Simulation summary

According to r²SCAN+U, Mn16O3TeF24 [I222] has an atomic volume of 13.1 Å³/atom.

According to r2SCAN, a neutral oxygen vacancy in Cu₂O₇Sr₄ [C2/m, #12] has a total magnetic moment change ΔM upon vacancy formation of 0.88 Bohr magnetons.

At the HSE06 level, Bi₂O₇Ti₂ [Fd3̄m, #227] shows a computed E_g^dir of 3.92 eV, a mass density of 7.63 g/cm^3 and an energy relative to the most stable decomposition products of 60 meV per atom. Measurements on Bi2O7Ti2 (Fd-3m) find a band gap of 2.8 eV (pyrochlore, approximate).

According to HSE06+TS (on r²SCAN+rVV10's structures), Bi₂Sn₃Te₆ [R3̄m, #166] (scheme: MBD-FI, parts: layers) has a HSE06+TS exfoliation energy of 15.7 meV Å⁻².

At the r2SCAN level, a neutral oxygen vacancy in pyrochlore O₇Ti₂Y₂ (O-rich) shows an E_f of 5.53 eV.

According to r2SCAN, pyrochlore O₇Sm₂Sn₂ has an elastic shear modulus of 99 GPa and a Young modulus of 251 GPa.

According to r2SCAN, Sr3Bi2Se6 [R-3m] has a ΔE_f of -1.47 eV/atom.

According to r²SCAN+DMFT at 600 K, paramagnetic, α-O₅Ti₃ (double counting: following, kelvin: 600) has a paramagnetic DMFT band gap of 0.0 eV. When O5Ti3 (C2/m) is measured, the band gap is 0.14 eV.

At the r2SCAN level, InLaO [P4/nmm, #129] shows an atomic volume of 24.8 Å³/atom.

According to r²SCAN+U, a (001) slab of Ba₂O₄V [P2₁/c, #14] has an E_ads(H) on an anion of 0.45 eV.

According to r²SCAN+rVV10, Cd₅S₄Te [P3m1, #156] has a mass density of 5.07 g/cm^3, an energy relative to the most stable decomposition products of 31 meV per atom and a cohesive energy of 2.85 eV/atom.

At the the study of adsorption in HSE06 (starting from r²SCAN's structures) level, the (102) surface of stannite Cu2HgGeTe4 [I-42m] (slab: large) (remark: at this coverage) shows a hybrid-DFT (HSE06) adsorption energy for *H of -0.18 eV.

At the r2SCAN level, a (101̄2) slab of θ-Ni₂Si [P6₃/mmc, #194] (no spin) shows a specific surface energy of 1.96 J/m².

At the r2SCAN level, a (120) slab of Co₅Si [Pmmn, #59] shows a specific surface energy of 2.21 J/m².

At the r2SCAN level, Ag₂GeHgSe₃Te [P1, #1] shows a r2SCAN-calculated ε_inf of 10.09.

According to r2SCAN, Y2Se3 [Fddd] has a magnetic moment per atom of 0.00 μ_B/atom.

According to vdW-DF3-opt2, A7 P [R-3m] has a ΔE_f of 0.01 eV/atom. As measured, P (red) has a formation enthalpy of -18 kJ/mol (relative to white P).

According to r2SCAN, Ge₃RhSm₂ [P6₃/mmc, #194] (elements: metals) has a lowest antisite pair formation energy of 1.11 eV.

According to r²SCAN+rVV10, Cs6K7 [P63/mmc] has a mass density of 1.45 g/cm^3, an energy relative to the most stable decomposition products of 2 meV per atom, a cohesive energy of 0.86 eV/atom and a density of states at the Fermi level of 0.89 per eV per atom.

At the r2SCAN level, PbGe3Se4 [R3m] shows a r2SCAN-calculated ε_inf of 17.00.

At the r²SCAN+rVV10 level, As₂Ba [Pc, #7] shows a ΔE_f of -0.99 eV/atom.

According to r2SCAN, MgMoN₂ [P6₃/mmc, #194] has a minimum energy spacing between the highest and second-highest valence bands near the band edge of 0.70 eV, a smallest principal effective mass of holes of 0.34 m_0, a largest principal effective mass of holes of 1.11 m_0, a splitting between the spin-up and spin-down valence band maxima of 0.00 eV and an energy separation to the next band at the valence band maximum of 1.27 eV.

According to r2SCAN, an interstitial silver atom in Al₂Ge₂O₈Sr [C2/c, #15] has a binding energy for single-Ag insertion of -3.30 eV, an excess volume of the cell with one added Ag atom over the pristine cell of 7.6 Å3 and a difference in total cell magnetic moment (with minus without one interstitial Ag atom) of 0.00 Bohr magnetons.

According to r²SCAN+rVV10, BaO₆V₂ [C222, #21] has an atomic volume of 15.5 Å³/atom.

According to PBEsol, Ba₅O₆Sr [C2/m, #12] has a magnetic moment per atom of 0.00 μ_B/atom.

At the HSE06 level, CrLi₄O₅ [C2/c, #15] shows a computed E_g^dir of 2.62 eV.

At the r²SCAN+rVV10 level, As₈Cd₈RhSb₈Sn₇ [P1, #1] shows a magnetic moment per atom of 0.00 μ_B/atom.

According to r2SCAN, Pd13B2 [P-1] has an atomic volume of 14.1 Å³/atom.

According to r2SCAN, Ba₂O₄Sn [P4/mmm, #123] has a magnetic moment per atom of 0.00 μ_B/atom.

According to r²SCAN, harmonic, Pt₂YZn₃ [P6/mmm, #191] has a lowest zone-centre optical mode frequency calculated with r2SCAN (negative if imaginary) of 79 cm-1, an ω_max(Γ) (r2SCAN, no LO-TO splitting) of 256 cm-1, a minimum r2SCAN phonon frequency at cell-doubling zone-boundary points (negative if imaginary) of 56 cm-1, a largest imaginary phonon frequency (r2SCAN, given as negative, 0 if none) of 0 cm-1, a highest r2SCAN phonon frequency of 260 cm-1 and a r²SCAN mean phonon frequency of 131 cm-1.

According to r²SCAN+rVV10, a neutral selenium vacancy in CdPb₃Se₄ [R3̄m, #166] has a total magnetic moment change ΔM upon vacancy formation of 0.00 Bohr magnetons.

According to r2SCAN, Li₆N₄W [P4₂/nmc, #137] has a magnetic moment per atom of 0.00 μ_B/atom.